{"compound": "ZrTe5 (zirconium pentatelluride)", "space_group": "Cmcm, orthorhombic", "system": "neutral interstitial Zr, Te-rich limit, 36-atom supercell", "method": "DFT (LDA)", "remark": "doubtful: it includes the strain energy of another functional's geometry", "formation energy [eV]": 2.46}
{"compound": "YSc2InN4", "space_group": "I-4m2, tetragonal", "system": "(100) face, 11.6 Å thick", "method": "DFT-PBEsol", "surface energy per unit area [J/m²]": 1.06}
{"compound": "TiPdSi2", "space_group": "P21/m", "system": "Nb substituting for Ti, 25% Nb", "method": "DFT-PBE", "remark": "doubtful: the average over energy may be far from the value at the Fermi level itself, and can even change the other way", "average DOS within approximately ±0.4 eV of the Fermi level [states/eV per atom]": 0.399}
{"compound": "SrNi2As2", "space_group": "I4/mmm, tetragonal", "method": "SevenNet-l3i5 (machine-learned potential)", "atomic volume [Å³/atom]": 18.0}
{"compound": "chalcopyrite-type NaPN2", "system": "(110) face, 7.0 Å thick", "method": "DFT-r2SCAN", "remark": "doubtful: it includes the strain energy of another functional's geometry", "surface energy per unit area [J/m²]": 1.54}
{"compound": "Ni2GeSi", "space_group": "P2_1/m, monoclinic", "method": "MACE-MPA-0 (machine-learned potential)", "compression modulus [GPa]": 150}
{"compound": "MgZnBr4", "space_group": "P-1, triclinic", "method": "PBE+D3(BJ)", "a-axis length [Å]": 3.777, "lattice parameter b [Å]": 6.628, "lattice parameter c [Å]": 6.544, "ρ [g/cc]": 4.392, "nearest-neighbor distance averaged over all atoms [Å]": 2.639, "Br–neighbour distance averaged over the 3 closest atoms [Å]": 2.648}
{"compound": "AlF3", "space_group": "Pm-3m", "system": "Zn substituting for Al, 25% Zn", "method": "DFT-PBE", "theoretical max. energy gap near E_F [eV]": 7.060, "theoretical energy of the lowest unoccupied state relative to the highest occupied state [eV]": 0.000, "experimental value": "undoped AlF3 (R-3c): band gap = 11.0 eV (approximate value)"}
{"compound": "Ti2SnGeO8", "space_group": "P-1, triclinic", "method": "rigid-ion Morse (force field)", "arithmetic mean of the Voigt and Reuss shear moduli [GPa]": 134.5, "Young's modulus (Voigt–Reuss–Hill average) [GPa]": 339.2, "highest Γ-point phonon frequency of the simulation cell [cm^-1]": 900.2, "ν_H": 0.261, "longitudinal acoustic velocity (polycrystalline average) [km/s]": 8.738, "polycrystalline transverse sound velocity [km/s]": 4.968}
{"compound": "TaTi2SnSe8", "space_group": "P2/m, monoclinic", "system": "neutral interstitial Li, pure-element reservoirs, 24-atom supercell", "method": "PBE+D3(BJ)", "formation energy [eV]": -1.86}
{"compound": "Ga2Al3", "space_group": "Immm", "method": "DFT-PBEsol", "a-axis length [Å]": 2.894, "lattice parameter b [Å]": 4.127, "lattice parameter c [Å]": 14.04, "ρ [g/cc]": 4.363, "nearest-neighbor distance averaged over all atoms [Å]": 2.792, "minimum atomic pair distance r_min [Å]": 2.792}
{"compound": "CoNiAl2", "space_group": "P21", "system": "(100) surface, 4.6 Å film", "method": "DFT-PBE", "remark": "doubtful", "average DOS within approximately ±0.2 eV of the Fermi level [states/eV per atom]": 0.781}
{"compound": "SrAl2Si2", "space_group": "P-3m1", "system": "(11-20) surface, 6.3 Å film", "method": "DFT-PBEsol", "nearest-neighbor distance averaged over all atoms [Å]": 2.609, "film thickness t from the outermost nuclear positions [Å]": 4.497, "minimum atomic pair distance r_min [Å]": 2.452}
{"compound": "Al4C3 (aluminium carbide)", "space_group": "C2/m, monoclinic", "system": "Ge at the Al position (site 1 of 2), +1.2% biaxial strain in the (11-20) plane, 1/16 doping", "method": "AM05", "theoretical max. energy gap near E_F [eV]": 1.025, "theoretical energy of the lowest unoccupied state relative to the highest occupied state [eV]": 0.000, "experimental value": "undoped Al4C3 (R-3m): band gap = 2.3 eV (single crystal, optical absorption)"}
{"compound": "In4Se3S", "space_group": "Pm, monoclinic", "system": "nanosheet, thickness 1 layer", "method": "PBE+D3(BJ)", "m_h* (harmonic average over directions) [m_0]": 3.566}
{"compound": "Hg5SeTe4", "space_group": "Cm, monoclinic", "system": "(010) face, 6.8 Å thick", "method": "PBE+D3(BJ)", "remark": "doubtful: it includes the strain energy of another functional's geometry", "surface energy per unit area [J/m²]": 0.32}
{"compound": "BaPbSr2Ti4O12", "space_group": "P4/mmm", "method": "MACE-MPA-0+D3(BJ) (machine-learned potential)", "E_f [eV/atom]": -3.15}
{"compound": "FeB-type zirconium monosilicide", "system": "(001) face, 5.3 Å thick", "method": "DFT (LDA)", "average DOS within approximately ±0.2 eV of the Fermi level [states/eV per atom]": 1.035}
{"compound": "Pt3PdSi4", "space_group": "P2_1/m, monoclinic", "method": "DFT-r2SCAN", "average DOS within approximately ±0.4 eV of the Fermi level [states/eV per atom]": 0.234}
{"compound": "InGa2Bi3", "space_group": "I-4m2, tetragonal", "method": "DFT-PBE", "compression modulus [GPa]": 34}
{"compound": "AgCu2", "space_group": "P-3m1", "system": "(10-10) surface, 4.7 Å film", "method": "DFT-PBEsol", "E_vac − E_F [eV]": 4.61}
{"compound": "Sb2Se2Te", "space_group": "R-3m, rhombohedral", "system": "nanosheet, thickness 1 layer", "method": "r2SCAN+D4", "m_h* (harmonic average over directions) [m_0]": 0.641}
{"compound": "CdZn2S2Se", "space_group": "I-4m2, tetragonal", "system": "(100) face, 7.9 Å thick", "method": "PBEsol+D3(BJ)", "remark": "doubtful: it includes the strain energy of another functional's geometry", "surface energy per unit area [J/m²]": 0.67}
{"compound": "YTh3P7Cl", "space_group": "Cm", "system": "far pair", "method": "DFT-r2SCAN", "remark": "doubtful", "defect pairing energy (negative when pairing is favourable) [eV]": 1.381}